First-principles data

Q: What does PET-OMAD-S (machine-learned potential) give for Bi2CdS4 (space group I-42d) (remark: without LO-TO splitting)?
A: The highest phonon wavenumber at q = 0 (without LO–TO splitting) is 299 cm⁻¹.

Q: What does PBEsol give for SnGe2 (space group P3m1)?
A: The lattice parameter a is 4.209 angstrom, the lattice parameter c is 20.88 angstrom, the crystallographic density D_x is 5.475 g/cm3 and the average nearest-neighbor distance is 2.539 angstrom.

Measurements on KBe2BO3F2 (R32) find a refractive index of 1.487 (at 400 nm, in the basal plane) and a size of the birefringence of 0.088 (at 400 nm, optically negative).
Task: estimate the PBE result for KBBF (KBe2BO3F2) (space group R32).
Answer: lowest ω_opt(Γ) (< 0 if imaginary) 80.20 cm⁻¹, mean electronic dielectric constant ε_∞ 2.159, long-wavelength index of refraction (isotropic average) 1.470 and linear birefringence (e-ray index minus o-ray index) -0.091

Q: What does r2SCAN give for NbSiC2 (space group P3m1)?
A: The lattice parameter a is 3.206 angstrom, the lattice parameter c is 16.46 angstrom, the crystallographic density D_x is 4.930 g/cm3, the average nearest-neighbor distance is 1.963 angstrom, the smallest first-neighbour distance of carbon is 1.886 angstrom and the distance from carbon to the furthest atom in its first coordination sphere is 2.180 angstrom.

Task: estimate the EAM (force field) result for TiTaAl2 (space group P3m1) (remark: doubtful: it relaxed to a cell whose proportions differ from the given one's by over 8%).
Answer: atomic volume 18 Å3/atom

Q: What does PBEsol give for Ba2LaNbO6 (space group C2/m) ((001) plane strained biaxially by -1%)?
A: The m_e* is 0.79 m_0.

Task: estimate the PBE result for GeCSe4 (space group Cc).
Answer: smallest first-neighbour distance of germanium 2.394 angstrom and distance from germanium to the furthest atom in its first coordination sphere 2.470 angstrom

Task: estimate the AM05 result for TiMo (space group Cmmm) (+2.4% [100]/[010] shear strain) (remark: without LO-TO splitting).
Answer: highest phonon wavenumber at q = 0 (without LO–TO splitting) 241 cm⁻¹